a learned potential, quasi-harmonic to first order, on a structure that the potential relaxed and DFT didn't run on orthorhombic CrVO₄ finished: coefficient of linear thermal expansion parallel to c at room temperature (machine learning force field) = 5.8 ppm/°C
a learned potential, quasi-harmonic to first order, on a structure that the potential relaxed and DFT didn't run on MgTi₂O₅ (Cmcm, No. 63) finished: coefficient of linear thermal expansion parallel to c at room temperature (machine learning force field) = 10.1 ppm/°C; vs measured: linear thermal expansion coefficient 15.64 10⁻⁶/K (pseudobrookite, along c, 298 to 873 K, in situ neutron powder diffraction)
a learned potential, quasi-harmonic to first order, on a structure that the potential relaxed and DFT didn't run on Ba₂MgWO₆ (Fm3̄m, No. 225) finished: coefficient of linear thermal expansion parallel to c at room temperature (machine learning force field) = 9.9 ppm/°C; vs measured: linear thermal expansion coefficient 12 10⁻⁶/K (cubic perovskite, 298 to 1473 K)
a learned potential, quasi-harmonic to first order, on a structure that the potential relaxed and DFT didn't run on Sc₂TiO₅ (Cmc2₁, No. 36) finished: coefficient of linear thermal expansion parallel to c at room temperature (machine learning force field) = 6.1 ppm/°C
a learned potential, quasi-harmonic to first order, on a structure that the potential relaxed and DFT didn't run on GaHf3N2 (P63/mmc) finished: coefficient of linear thermal expansion parallel to c at room temperature (machine learning force field) = 4.9 ppm/°C
a learned potential, quasi-harmonic to first order, on a structure that the potential relaxed and DFT didn't run on GaTi₃N₂ (P6₃/mmc, No. 194) finished: coefficient of linear thermal expansion parallel to c at room temperature (machine learning force field) = 6.6 ppm/°C
a learned potential, quasi-harmonic to first order, on a structure that the potential relaxed and DFT didn't run on geikielite (MgTiO3) (R-3) finished: coefficient of linear thermal expansion parallel to c at room temperature (machine learning force field) = 10.2 ppm/°C; vs measured: linear thermal expansion coefficient 12.4 10⁻⁶/K (along c)
a learned potential, quasi-harmonic to first order, on a structure that the potential relaxed and DFT didn't run on DyCoB4 (Pbam) finished: coefficient of linear thermal expansion parallel to c at room temperature (machine learning force field) = 10.8 ppm/°C
a learned potential, quasi-harmonic to first order, on a structure that the potential relaxed and DFT didn't run on Mg2SiO4 (Pnma) finished: coefficient of linear thermal expansion parallel to c at room temperature (machine learning force field) = 6.3 ppm/°C; vs measured: linear thermal expansion coefficient 6 10⁻⁶/K (along c, 298 K, powder XRD)
a learned potential, quasi-harmonic to first order, on a structure that the potential relaxed and DFT didn't run on Mg4Nb2O9 (P-3c1) finished: coefficient of linear thermal expansion parallel to c at room temperature (machine learning force field) = 9.4 ppm/°C
a learned potential, quasi-harmonic to first order, on a structure that the potential relaxed and DFT didn't run on MgZnSn2As4 (I-4) finished: coefficient of linear thermal expansion parallel to c at room temperature (machine learning force field) = 3.8 ppm/°C
a learned potential, quasi-harmonic to first order, on a structure that the potential relaxed and DFT didn't run on LaSc3TiS8 (R-3m) finished: coefficient of linear thermal expansion parallel to c at room temperature (machine learning force field) = 10.5 ppm/°C
a learned potential, quasi-harmonic to first order, on a structure that the potential relaxed and DFT didn't run on C38-type MnAlGe finished: coefficient of linear thermal expansion parallel to c at room temperature (machine learning force field) = 9.9 ppm/°C
a learned potential, quasi-harmonic to first order, on a structure that the potential relaxed and DFT didn't run on TiIr₃Al₂ (P4/mmm, No. 123) finished: coefficient of linear thermal expansion parallel to c at room temperature (machine learning force field) = 5.7 ppm/°C
a learned potential, quasi-harmonic to first order, on a structure that the potential relaxed and DFT didn't run on SnO₂ (Pbcn, No. 60) finished: coefficient of linear thermal expansion parallel to c at room temperature (machine learning force field) = 2.3 ppm/°C; vs measured: SnO2 (P42/mnm): linear thermal expansion coefficient 3.7 10⁻⁶/K (along c, 295 K)